{"compound": "SbScSe2Te", "space_group": "R3m", "method": "SevenNet-0+D3(BJ) (machine-learned potential)", "remark": "doubtful: it relaxed to a cell whose proportions differ from the given one's by over 8%", "bulk modulus [GPa]": 41}
{"compound": "half-Heusler AuScSn", "space_group": "F-43m", "method": "DFT (r2SCAN)", "bulk modulus [GPa]": 101}
{"compound": "germanium", "method": "rev-vdW-DF2", "bulk modulus [GPa]": 57, "observed": "bulk modulus 75 GPa (diamond, 300 K)"}
{"compound": "bct Sn", "space_group": "I4/mmm", "method": "SevenNet-l3i5 (machine-learned potential)", "remark": "doubtful: it relaxed to a cell whose proportions differ from the given one's by over 8%", "bulk modulus [GPa]": 46, "observed": "bulk modulus 56.65 GPa (body-centered tetragonal, high-pressure phase, extrapolated to zero pressure, diamond anvil XRD)"}
{"compound": "NiSiV", "space_group": "F-43m", "method": "MACE-MPA-0 (machine-learned potential)", "bulk modulus [GPa]": 168}
{"compound": "ZrSiC2", "space_group": "P-6m2", "method": "rev-vdW-DF2", "bulk modulus [GPa]": 143}
{"compound": "Hg2SSe", "space_group": "Cm", "method": "PET-OMat-S (machine-learned potential)", "bulk modulus [GPa]": 45}
{"compound": "ordered TiS0.5Se1.5", "space_group": "P3m1", "method": "PBE+D3(BJ)", "bulk modulus [GPa]": 43}
{"compound": "Sc2Se4Sn", "space_group": "I-4m2", "method": "PET-MAD-S 1.6 (machine-learned potential)", "bulk modulus [GPa]": 57}
{"compound": "AgLiCl2", "space_group": "R-3m", "method": "PET-MAD-S 1.6 (machine-learned potential)", "bulk modulus [GPa]": 39}
{"compound": "HInO", "space_group": "Fddd", "method": "DFT (PBE)", "bulk modulus [GPa]": 105}
{"compound": "ordered Hf0.5Zr0.5O2", "space_group": "P21/c", "method": "SevenNet-l3i5+D3(BJ) (machine-learned potential)", "bulk modulus [GPa]": 210}
{"compound": "As2SeTe2", "space_group": "R-3m", "method": "PBE+D3(BJ)", "bulk modulus [GPa]": 44}
{"compound": "ordered In0.5Ga0.5N", "space_group": "P3m1", "method": "PET-OMAD-S (machine-learned potential)", "bulk modulus [GPa]": 150}
{"compound": "VPd3", "space_group": "Pm-3m", "method": "MACE-MPA-0 (machine-learned potential)", "bulk modulus [GPa]": 177, "observed": "VPd3 (I4/mmm): bulk modulus 180.3 GPa (ultrasonic sound velocities at 10 MHz)"}
{"compound": "C3GePb4", "space_group": "Amm2", "method": "PET-MAD-S 1.6 (machine-learned potential)", "bulk modulus [GPa]": 63}
{"compound": "RuRhAl2", "space_group": "P4/mmm", "method": "MACE-MPA-0 (machine-learned potential)", "bulk modulus [GPa]": 204}
{"compound": "B3Fe4", "space_group": "C2/c", "method": "PET-OMat-S (machine-learned potential)", "bulk modulus [GPa]": 233}
{"compound": "CdPbS2", "space_group": "P4/mmm", "method": "DFT (LDA)", "bulk modulus [GPa]": 74}
{"compound": "antifluorite magnesium plumbide", "method": "DFT (r2SCAN)", "bulk modulus [GPa]": 41, "observed": "bulk modulus 38.6 GPa (Voigt average from measured stiffnesses)"}
{"compound": "AlGaInSb3", "space_group": "P3m1", "method": "DFT (PBEsol)", "bulk modulus [GPa]": 49}
{"compound": "Au2FeNi", "space_group": "P4/mmm", "method": "EAM (force field)", "bulk modulus [GPa]": 146}
{"compound": "AsGa4InSb4", "space_group": "R3m", "method": "PET-OMat-S (machine-learned potential)", "bulk modulus [GPa]": 43}
{"compound": "CaO6Sn2Sr", "space_group": "Fm-3m", "method": "DFT (PBE)", "bulk modulus [GPa]": 148}